Calculated properties

At the r2SCAN level, a (001)-oriented surface of orthorhombic RhW (No. 51) shows a surface formation energy of 2.38 J m-2.
According to r2SCAN, a (010)-oriented surface of orthorhombic AlFeHf (No. 63) has a WF of 4.01 eV.
At the PBEsol level, anti-ThCr2Si2-type BiLa₂O₂ (wavelength: 555, thickness: 200) shows a ΔR between polarizations at 555 nm of 22 points.
In experiments on ZnCr2O4 (Fd-3m), the volume is 10.32 Å³/atom (298 K, diffraction). According to r2SCAN+U, ZnCr2O4 (Fd-3m) has a volume per atom of 10.3 Å3/atom.
According to r2SCAN+rVV10, trigonal Zn₂SeS (No. 156) has a BTE-calculated LTC along the a axis at 300 K using r2SCAN of 18.40 W m⁻¹ K⁻¹, a κ_ph(300 K) parallel to b from the Peierls–Boltzmann equation at the r²SCAN level of 18.40 W m⁻¹ K⁻¹, a c-axis lattice thermal conductivity at 300 K from the Boltzmann transport equation with r2SCAN of 18.64 W m⁻¹ K⁻¹, a thermal-conductivity-weighted median phonon mean free path at 300 K from r2SCAN BTE calculations of 298.9 nm, an average LTC at 300 K excluding isotope scattering, from r2SCAN Boltzmann transport calculations of 19.42 W m⁻¹ K⁻¹ and a fractional four-phonon contribution to the inverse lifetime of heat-carrying phonons at 300 K from Boltzmann transport theory at the r2SCAN level of 15.5 %.
According to PBEsol with the coupling to phonons, orthorhombic Pt₈La₂As (No. 38) has a Sommerfeld coefficient of 13.29 mJ/(mol K²).
At the r2SCAN+rVV10 level, monoclinic In₃AsSe₂S (No. 8) shows an incompressibility of 31 GPa.
According to r2SCAN, orthorhombic Ag₃AsSe₄ (No. 31) has a formation energy from the elements of -0.11 eV per atom.